First-principles data

- VCsAs2O7 [C2]: hybrid DFT (HSE06) highest spin magnetic moment among all atomic sites 1.874 μB
- MnGe4Te5 [I4]: DFT (r2SCAN) (remark: not the ground state) highest spin magnetic moment among all atomic sites 4.566 μB
- RhCuF6 [Cm]: DFT (r2SCAN) highest spin magnetic moment among all atomic sites 1.106 μB
- MoRaF6 [R-3m], under biaxial strain of -1% in the (11-20) plane: DFT (PBEsol) highest spin magnetic moment among all atomic sites 1.669 μB, total energy per atom referenced to zero strain 1.173 meV atom⁻¹, average in-plane stress (tensile positive) -0.952 GPa
- AlCr [Fd-3m]: DFT (LDA) highest spin magnetic moment among all atomic sites 0.500 μB
- CrInCs2I6 [Fm-3m]: r2SCAN+SOC (remark: not the ground state) highest spin magnetic moment among all atomic sites 3.266 μB, magnitude of the largest atomic orbital magnetic moment 0.052 μB
- Ho2CN2O2 [P-3m1], at 10 GPa: DFT (r2SCAN) highest spin magnetic moment among all atomic sites 3.901 μB
- CrNaTe2 [P-3m1]: hybrid DFT (HSE06) highest spin magnetic moment among all atomic sites 3.363 μB
- CrPt2In [P4/mmm]: DFT (LDA) highest spin magnetic moment among all atomic sites 3.347 μB
- TlMnBr3 [Pm-3m]: DFT (LDA) (remark: doubtful: the result may have an error that comes from the set-up or the analysis) highest spin magnetic moment among all atomic sites 4.206 μB
- CrIBr2 [C2], spins antiparallel between neighbouring (100) planes: HSE12 highest spin magnetic moment among all atomic sites 3.082 μB
- AgFeSnSe4 [Imma], +2% biaxial strain in the (001) plane: hybrid DFT (HSE06) highest spin magnetic moment among all atomic sites 1.393 μB
- Fe2Sr2NaN3 [C2/c], under uniaxial strain of -4.5% in the [100] direction, other dimensions fixed: DFT (PBEsol) highest spin magnetic moment among all atomic sites 1.785 μB, total energy per atom referenced to zero strain 10.74 meV atom⁻¹, σ_uniaxial (tensile > 0) -4.987 GPa
- MnMoIr6 [P-6m2], spins up-up-down: DFT (r2SCAN) highest spin magnetic moment among all atomic sites 3.670 μB
- MnGeO3 [Cmcm]: vdW-DF-cx (remark: not the ground state) highest spin magnetic moment among all atomic sites 4.512 μB; vs experiment: MnGeO3 (orthorhombic, Pbca): ordered moment 4.37 μB (for Mn, 1.1 K, Mn I site)
- Ga5PtU [P4/mmm]: HSEsol (remark: doubtful) highest spin magnetic moment among all atomic sites 1.881 μB; vs experiment: ordered moment 0.24 μB (for U, neutron diffraction)